Compound; Space group; System; Theory; Remark; Result; measured
cubic tantalum hemicarbide; Fd-3m; -; DFT-LDA; -; DOS within ~0.4 eV of E_F 0.677 states/eV per atom; -
CaZnC2O6; R-3; B substituting for C, 1 in 8; r2SCAN+D3(BJ); -; "total magnetization of the cell 1 μB; largest on-site spin moment 0.164 μB"; -
B2 KCl; Pm-3m; (110) surface, 10.6 Å film; PBE0@PBE; -; ionization energy 6.96 eV; KCl (Fm-3m): ionisation energy = 8.72 eV (photoelectric threshold)
C54 titanium disilicide(010) surface; -; film 8.2 angstroms in thickness; DFT (PBEsol); -; "average nearest-neighbor distance 2.498 Å; separation of the film's two opposite outermost atomic planes 7.093 Å; shortest interatomic distance 2.486 Å"; -
CuAu-ordered GaAlN2; P-4m2; neutral Ga vacancy, 32-atom cell; PBEsol+D3; -; "total magnetization of the cell 3 μB; largest on-site spin moment 0.224 μB"; -
double perovskite strontium zinc tungstate(010) surface; P21/c; film 5.7 angstroms in thickness; DFT (PBEsol); doubtful: it includes the strain energy of another functional's geometry; surface energy 1.12 J/m²; -
PdPtCl4; -; sheet; DFT (PBEsol); doubtful; ionization energy 6.32 eV; -
pyrite-type zinc diselenide(110) surface; -; film 6.7 angstroms in thickness; HSE06@PBE; -; CBM depth below vacuum 4.08 eV; -
monoclinic AlPN2; C2/m; 2D sheet, 1-layer; rev-vdW-DF2; -; "average nearest-neighbor distance 1.715 Å; vertical height h between the lowest and highest atoms 3.553 Å; cell parameter a 2.901 Å; unit-cell edge length b 5.176 Å"; -
alpha-cristobalite SiO2; P41212; (001) surface, 5.3 Å film; PBE+D3(BJ); -; calculated smallest valence-to-conduction band gap at the same k-point 3.565 eV; bulk SiO2 (P42/mnm): optical gap = 8.75 eV (single crystal, 290 K, optical absorption threshold)
orthorhombic ordered Zn0.75Cd0.25P2; C222; -; PET-OMAD-S (machine-learned potential); -; cell volume per atom 18.9 Å3/atom; -
MoSSe; -; neutral S vacancy in a sheet, 36-atom cell, chemical potentials of the pure elements; DFT (PBEsol); -; energy of formation 3.12 eV; -
trigonal CoNiSbI(11-20) surface; P3m1; film 5.9 angstroms in thickness; DFT (PBE); -; work function 4.17 eV; -
rock-salt HfC; Fm-3m; neutral Hf interstitial, 32-atom cell, Hf-rich; MACE-MPA-0 (machine-learned potential); -; energy of formation 10.03 eV; -
Al5PAs4; Cm; -; HSE06 hybrid DFT; -; "calculated largest gap near E_F 2.109 eV; calculated electronic gap between occupied and empty levels 2.109 eV"; -
tetragonal ordered In0.5Ga0.5Se(110) surface; P4/mmm; film 5.8 angstroms in thickness; DFT (PBE); -; work function 4.45 eV; -
Ti4CN3; R-3m; Cl substituting for C, 1 in 4; r2SCAN meta-GGA; -; DOS within ~0.4 eV of E_F 0.365 states/eV per atom; -
W3MoO12; Amm2; N substituting for O (site 1 of 5), 1 in 24; DFT (PBE); -; energy of substitution 4.60 eV; -
rhombohedral InScO3(11-20) surface; R3c; film 10.9 angstroms in thickness; HSE06 hybrid DFT; -; CBM depth below vacuum 4.18 eV; -
magnesium oxide; -; thin (110)-oriented layer, ca. 8 Å thick; PBE+D3(BJ); -; CBM depth below vacuum 2.60 eV; -
orthorhombic KHg2; Imma; -; r2SCAN meta-GGA; -; cell volume per atom 31.7 Å3/atom; volume = 30.55 Å³/atom (diffraction)
monoclinic ordered Sn0.25Si0.75; C2/m; Sn-site Bi, 1/8 substitution; DFT (PBE); -; energy of substitution 0.76 eV; -
tetragonal IrPdGe; P4/nmm; neutral Pd vacancy, 24-site supercell; DFT (PBE); doubtful: the average over energy may be far from the value at the Fermi level itself, and can even change the other way; DOS within ~0.4 eV of E_F 0.665 states/eV per atom; -
CoMn; R-3m; (10-10) surface, 3.5 Å film; DFT (PBE); doubtful: it includes the strain energy of another functional's geometry; surface energy 3.15 J/m²; -